Calculated properties

- hexagonal magnesium cadmium sulfide (MgCd2S3) in P63mc, at 4.5 GPa: HSE06@PBE calculated smallest direct gap 2.754 eV
- rhombohedral lutetium gallium aluminum oxide (LuGaAl2O6) in R3: PBE+D3 calculated smallest direct gap 4.236 eV
- Na2Zn2CSe in P4mm, +2.4% uniaxial strain along [001], other dimensions held: HSE06@PBE calculated smallest direct gap 1.267 eV
- tetragonal calcium indium tantalum oxide (Ca2InTaO6) in P4/mmm: HSEsol calculated smallest direct gap 4.160 eV
- monoclinic magnesium zinc oxide (MgZnO2) in Cm, at 2 GPa: HSE06@PBE calculated smallest direct gap 3.781 eV; vs experimental value: MgZnO2 (alloy, P63mc): band gap = 4.5 eV (film)
- trigonal hafnium dioxide in P3121: PBEsol calculated smallest direct gap 4.625 eV; vs experimental value: HfO2 (monoclinic, P21/c): smallest direct gap = 5.61 eV (powder, 300 K, diffuse reflectance)
- Hf1 S1 Se1, 2D form: revPBE calculated smallest direct gap 1.635 eV
- MoTeBr in F-43m: HSE06@PBE calculated smallest direct gap 1.223 eV
- monoclinic In1 Nb1 O2 S2 in P21, +1.6% biaxial strain in the (001) plane, other dimensions held: PBE calculated smallest direct gap 1.740 eV
- tetragonal barium hafnium titanium oxide (Ba3HfTi2O9) in P4/mmm, at 9 GPa: PBEsol calculated smallest direct gap 1.950 eV
- trigonal S3 Se1 Sn1 Zr1 in P3m1: GW (G₀W₀@LDA) calculated smallest direct gap 1.788 eV
- monoclinic yttrium scandium indium nitride (Y4Sc3InN8) in P2/m, +2% uniaxial strain along [001]: HSE06 calculated smallest direct gap 1.369 eV